DFT results

formula & space group & system & theory & result & experiment \\
\hline
CdTl2F4 & I4/mmm & - & DFT-PBEsol & calculated minimum vertical band gap 3.514 eV & - \\
LiNbO3-type SnZnO3 & - & +0.75% uniaxial strain along [0001] & DFT-HSE06 & calculated minimum vertical band gap 3.096 eV & unstrained SnZnO3 (R3c): band gap 3.4 eV \\
Cl & P2_1/c & at 1.5 GPa & GW (G₀W₀@r²SCAN) & calculated minimum vertical band gap 4.631 eV & - \\
Cd3HgZn2Te6 & P3m1 & at 0.5 GPa & HISS+SOC & calculated minimum vertical band gap 1.141 eV & - \\
GaNaAs & C2/m & -2% biaxial strain in the (001) plane & BEEF-vdW & calculated minimum vertical band gap 0.407 eV & - \\
TiAg4S4 & I-42m & on the lattice of Ag4TiSe4 & PBE0+SOC & calculated minimum vertical band gap 3.394 eV & - \\
AlRbCs2F6 & Fm-3m & - & DD-RSH-CAM & calculated minimum vertical band gap 13.03 eV & - \\
Cu2AlBS4 & I-4 & +1.6% biaxial strain in the (001) plane, other dimensions held & DFT-HSE06 & calculated minimum vertical band gap 3.047 eV; energy relative to the unstrained structure 5.114 meV/atom; average in-plane stress (σ_xx + σ_yy)/2 (tensile > 0) 3.010 GPa & - \\
NaB2NbO6 & R-3 & - & DFT-r2SCAN & calculated minimum vertical band gap 3.999 eV & - \\
ZnBeS2 & I-42d & - & WC & calculated minimum vertical band gap 3.018 eV & - \\
CdI2-type HfSe2 & - & -1% uniaxial strain along [0001] & DFT (LDA) & calculated minimum vertical band gap 1.374 eV & unstrained HfSe2 (1T, P-3m1): smallest direct gap 2.02 eV (reflectivity) \\
Bi2S2Se & Immm & - & TASK & calculated minimum vertical band gap 1.757 eV & - \\